{"compound": "ZrYP", "space_group": "Fmmm, #69", "method": "HSE06 hybrid DFT", "average DOS within approximately ±0.4 eV of the Fermi level [states/eV per atom]": 0.668, "maximum phonon frequency at Γ (simulation cell) [cm^-1]": 287.9}
{"compound": "Al2AgLiTe3Se", "space_group": "Cm, #8", "method": "BEEF-vdW", "CBM effective mass [m_0]": 0.18}
{"compound": "MgZn2In2O6", "space_group": "R3m", "system": "+2% biaxial strain in the (11-20) plane", "method": "DFT-LDA", "calculated lowest direct band-gap energy E_dir [eV]": 0.841}
{"compound": "InAlGa4N4SbP", "space_group": "Cm, #8", "method": "HSE06 hybrid DFT", "remark": "doubtful: the cell and its end members may not have kept one structure", "E_mix (ref. Ga4Al2N4SbP and Ga4In2N4SbP, both Cm) [meV per atom]": 58.88}
{"compound": "Ga3B2P5", "space_group": "Imm2", "method": "HSE06 hybrid DFT", "calculated VBM–CBM gap [eV]": 1.14}
{"compound": "Cu2Mg2Cd", "space_group": "I4/mmm, #139", "method": "DFT (PBEsol)", "volume [Å³/atom]": 17.9}
{"compound": "Cs2SrPb2Se4", "space_group": "C2/m", "system": "-1% biaxial strain in the (001) plane", "method": "r2SCAN meta-GGA", "wavenumber of the lowest-lying optical phonon at the Brillouin zone centre (negative if imaginary) [cm^-1]": 27.41, "average electronic part of the relative permittivity": 5.446, "direction-averaged n(0)": 2.334}
{"compound": "NbS2", "space_group": "R-3m, #166", "system": "-1.5% biaxial strain in the (0001) plane, other dimensions held", "method": "r2SCAN+D3(BJ)", "wavenumber of the lowest-lying optical phonon at the Brillouin zone centre (negative if imaginary) [cm^-1]": 231.4}
{"compound": "NaKAuAs", "space_group": "Ama2", "method": "SCAN+rVV10", "CBM effective mass [m_0]": 0.35}
{"compound": "In2WAsO8", "space_group": "Cmmm, #65", "method": "DFT (PBEsol)", "K_0 [GPa]": 162}
{"compound": "ordered Zr0.5Ti0.5Si", "space_group": "Pmc21, #26", "method": "r2SCAN+rVV10", "average DOS within approximately ±0.4 eV of the Fermi level [states/eV per atom]": 0.344}
{"compound": "In2MgSe4", "space_group": "P-42m, #111", "method": "PET-OMAD-S (machine-learned potential)", "K_0 [GPa]": 32}
{"compound": "delta-GaSe", "space_group": "P63mc", "system": "+1% uniaxial strain along [11-20]", "method": "r2SCAN+D3(BJ)", "calculated VBM–CBM gap [eV]": 1.38, "measured": "GaSe (P63mc): band gap = 3.5 eV (film, 1 layer, 77 K, scanning tunnelling spectroscopy)"}
{"compound": "NiMoHfSi2", "space_group": "I-4m2, #119", "method": "GAM", "wavenumber of the lowest-lying optical phonon at the Brillouin zone centre (negative if imaginary) [cm^-1]": 121.8}
{"compound": "SnAu", "space_group": "P2/m, #10", "method": "PET-MAD-S 1.6 (machine-learned potential)", "volume [Å³/atom]": 21.6, "measured": "SnAu (P63/mmc): volume = 22.35 Å³/atom (diffraction)"}
{"compound": "ordered Cs0.5K0.5CdAs0.5P0.5", "space_group": "C2/m, #12", "method": "DFT (PBEsol)", "K_0 [GPa]": 30}
{"compound": "CuRh2Hf", "space_group": "P4/mmm, #123", "method": "r2SCAN meta-GGA", "average DOS within approximately ±0.2 eV of the Fermi level [states/eV per atom]": 0.836, "mean Fermi speed [10⁵ m/s]": 3.005}
{"compound": "Sr2GeAl7", "space_group": "P-4m2, #115", "method": "HSE12", "calculated VBM–CBM gap [eV]": 0.00}
{"compound": "Au2CrO2", "space_group": "P-3m1", "system": "-0.5% biaxial strain in the (0001) plane", "method": "r2SCAN meta-GGA", "out-of-plane strain ε_⊥ for the (0001) orientation [%]": 0.350}
{"compound": "HfSn2GeO8", "space_group": "Cmm2", "method": "DFT (PBEsol)", "polycrystalline shear wave velocity [km s⁻¹]": 3.696, "Debye temperature from elastic wave velocities [K]": 543.3}
{"compound": "LuCdNO", "space_group": "Pmma, #51", "system": "on the lattice of MgLuNO", "method": "HSE06 hybrid DFT", "calculated VBM–CBM gap [eV]": 1.75}
{"compound": "NaSr2CsCl6", "space_group": "R3", "method": "DFT (PBEsol)", "K_0 [GPa]": 21}
{"compound": "MgLiNaCl4", "space_group": "P2/m, #10", "method": "r2SCAN meta-GGA", "static ε_r": 6.2}
{"compound": "gamma′-Ni3Al", "space_group": "Pm-3m", "system": "+1.6% biaxial strain in the (001) plane, other dimensions held", "method": "r2SCAN meta-GGA", "average DOS within approximately ±0.2 eV of the Fermi level [states/eV per atom]": 0.571, "mean Fermi speed [10⁵ m/s]": 3.076, "DOS spin polarization near E_F [%]": -62.58, "largest single-site spin moment (m_max) [μ_B]": 0.359, "elastic strain energy [meV per atom]": 7.413, "mean in-plane stress σ_∥ (positive = tensile) [GPa]": 6.471, "measured": "unstrained Ni3Al (cubic Cu3Au type (L1_2), Pm-3m): ordered moment = 0.075 μB (for Ni, magnetisation)"}
{"compound": "Sn2Hf3SSe9", "space_group": "P3m1, #156", "method": "r2SCAN+rVV10+SOC", "calculated lowest direct band-gap energy E_dir [eV]": 1.310}
{"compound": "SnZn2S4", "space_group": "I-4, #82", "method": "SevenNet-l3i5+D3(BJ) (machine-learned potential)", "volume [Å³/atom]": 21.8}
{"compound": "PbCs2Br4", "space_group": "C2/m, #12", "system": "-1% biaxial strain in the (010) plane", "method": "r2SCAN+rVV10", "elastic strain energy [meV per atom]": 0.722, "mean in-plane stress σ_∥ (positive = tensile) [GPa]": -0.297}
{"compound": "In2MgSeS3", "space_group": "P1, #1", "system": "+3.6% uniaxial strain along [100]", "method": "r2SCAN meta-GGA", "static ε_r": 8.2}
{"compound": "Sr6Te4SSe", "space_group": "C2/m", "method": "RS-DDH", "calculated VBM–CBM gap [eV]": 2.88}
{"compound": "SnBa2S4", "space_group": "P21/m, #11", "method": "MS1", "volume [Å³/atom]": 30.7, "measured": "SnBa2S4 (Pna21): volume = 29.54 Å³/atom (diffraction)"}
{"compound": "MoPt2-type Pt2W", "system": "-1.5% uniaxial strain along [100]", "method": "r2SCAN meta-GGA", "remark": "without LO-TO splitting", "highest phonon wavenumber at q = 0 (without LO–TO splitting) [cm^-1]": 188}
{"compound": "rhombohedral Ca3SiO5", "space_group": "R3m", "system": "+1% uniaxial strain along [0001], other dimensions held", "method": "r2SCAN meta-GGA", "static ε_r": 9.9}